[BEEF-vdW] zincblende BeSe, Bi_Se defect, 1 out of 27: substitution energy = 4.2 eV
[DFT-LDA] V3S2, sheet: density of states within about 0.4 eV of the Fermi energy = 0.802 states/eV per atom
[HSE06 hybrid DFT] Rb2Ba3Cu2Sb2S10 (P-1), Cl substituting for S (next to 1 Sb), 1 in 20: substitution energy = -0.5 eV
[mBEEF] h-W2N3, F_N defect (3-fold site), 1 out of 24: density of states within about 0.4 eV of the Fermi energy = 0.326 states/eV per atom
[HSE06+D3(BJ)] Pt2SSe3 (Cm, #8), sheet, 2-layer slab (remark: doubtful: this k-mesh is coarse for a metal): ionization energy = 5.8 eV
[r2SCAN meta-GGA] PtCu3 (Pm-3m): a-axis lattice constant = 3.689 angstrom; vs lab value: a = 3.717 Å (cubic)
[HSE06 hybrid DFT] SrP2 (P2_1/c, #14), (0 0 1) face, 5.9 Å thick film: ionization energy = 3.9 eV
[HSE12s] Hf2VC3 (I4/mmm, #139), (1 1 0) face, 9.0 Å thick film: calculated band-gap energy = 0.0 eV
[GGA-PBEsol] CoPtZn2 (Fm-3m, #225), (1 1 0) face, 8.3 Å thick film: surface energy γ = 1.8 J/m2
[HSE12s] Zr3SiO (Cmcm, #63), (1 0 0) face, 3.5 Å thick film: calculated band-gap energy = 0.0 eV
[SCAN] Au3Ag (Pmm2, #25), Au_Ag^{0} defect, calculated in a cell of 32 atoms: density of states within about 0.4 eV of the Fermi energy = 0.266 states/eV per atom
[GGA-PBEsol] MgPt4PdSb (P4/mmm, #123), Vac_Mg^{0} defect, calculated in a cell of 28 atoms: density of states within about 0.4 eV of the Fermi energy = 0.570 states/eV per atom
[HSE06 hybrid DFT] LaIr2Al2 (P4/nmm, #129), (1 0 0) face, 6.4 Å thick film: WF = 4.0 eV
[BEEF-vdW] Ca5Ag4Zn (P4/mmm, #123): calculated band-gap energy = 0.0 eV
[PBEsol+DMFT] Co9B2Si4 (I-42m, #121), Vac_Co^{0} defect (4-fold site), calculated in a cell of 30 atoms: largest screened d-shell local moment in the paramagnetic phase = 0.279 μB, maximum equal-time d-shell moment = 1.416 μB
[r2SCAN meta-GGA] KIrS2 (R3m, #160): cell volume per atom = 20 Å3/atom
[WC] RbPdF6, (11-20) film, about 8 Å thick (on the ordered crystal's own axes) (remark: doubtful: the average over energy may be far from the value at the Fermi level itself, and can even change the other way): density of states within about 0.2 eV of the Fermi energy = 1.591 states/eV per atom
[vdW-DF2] La4Cu2O (I4/mmm, #139), (1 0 0) face, 12.3 Å thick film (remark: doubtful: it includes the strain energy of another functional's geometry): surface energy γ = 0.8 J/m2
[r2SCAN meta-GGA] CaRuPb2O6 (P2_1/c, #14): crystal density = 7.888 g/cm3, nearest-neighbor distance averaged over all atoms = 2.065 angstrom, a-axis lattice constant = 5.675 angstrom, lattice constant b = 5.917 angstrom, length of lattice vector c = 9.916 angstrom, β (conventional cell) = 124.5 degrees
[HSE12s] Ca3CoIn3Sn2 (P-62m, #189), Cd_Sn defect, 1 out of 6 (remark: doubtful: it relaxed to a cell whose proportions differ from the given one's by over 8%): density of states within about 0.4 eV of the Fermi energy = 0.435 states/eV per atom
[r²SCAN+rVV10] rhombohedral BaBiO3 (R-3, #148), Cu_Bi defect (site 2 of 2), 1 out of 6 (remark: doubtful: it includes the strain energy of another functional's geometry): substitution energy = 1.8 eV
[HSE06 hybrid DFT] Mg3MnO4 (I4/mmm, #139), (1 0 0) face, 10.6 Å thick film (remark: not the ground state): nearest-neighbor distance averaged over all atoms = 2.099 angstrom, extent of the slab's atomic coordinates along the surface normal = 8.661 angstrom, smallest interatomic separation = 2.066 angstrom
[GGA-PBEsol] Ga2PBi (I-42d, #122), (1 1 0) face, 6.2 Å thick film (remark: doubtful): WF = 4.7 eV
[r2SCAN meta-GGA] K7NbAs4 (Pmn2_1, #31): a-axis lattice constant = 10.24 angstrom, lattice constant b = 9.163 angstrom, length of lattice vector c = 8.319 angstrom; vs lab value: a = 10.192, c = 8.306 Å (on the paper's own axes)